DFT results

| Compound | Symmetry | System | Functional | Remark | Calculated smallest direct gap [eV] | lab value |
|---|---|---|---|---|---|---|
| ScSi2TaO8 | I-4m2 | under biaxial strain of +0.75% in the (110) plane | r2SCANh | - | 5.318 | - |
| LiAgSbNbO6 | R3 | - | PBE0 | - | 3.756 | - |
| ordered Cd0.5Zn0.5S | P3m1 | in the CdZnSe2 lattice | HSE06@PBE | - | 2.018 | - |
| GeSSe | - | free-standing 2D crystal | DFT-PBE | doubtful: the gap is so narrow that the bands may be crossed or inverted | 0.703 | - |
| Al4Te2SeS | P3m1 | +1.6% biaxial strain parallel to (0001), zero out-of-plane strain | GW (G0W0@PBEsol) | - | 1.738 | - |
| Ga2AlSb3 | I-4m2 | strained +1.5% in shear between [110] and [001] | HSE06@PBE | - | 0.669 | - |
| CsPbBr2Cl | P4/mmm | under biaxial strain of -0.8% in the (100) plane | DFT-PBE | - | 1.624 | unstrained CsPbBr2Cl (alloy, Pnma): band gap = 2.59 eV |
| ordered Sc0.5Al0.5N | P3m1 | P = 12 GPa | DFT-PBEsol | - | 3.279 | - |
| Cs2PtC2 | P-3m1 | - | GW (G0W0@PBE) | - | 1.789 | - |
| Mo3S4Te2 | - | free-standing 2D crystal, uniaxially strained by +1.6% along a shortest lattice vector | PBE0@PBE | - | 2.732 | - |
| β-GaS | P63/mmc | started as P63/mmc | DFT-PBE | - | 1.576 | smallest direct gap = 3.1 eV (hexagonal layered) |
| Ag3SI | R3 | - | GW (G0W0@PBE) | - | 1.342 | Ag3SI (α, Im-3m): optical gap = 1.47 eV (298 K, quenched, photoacoustic spectroscopy) |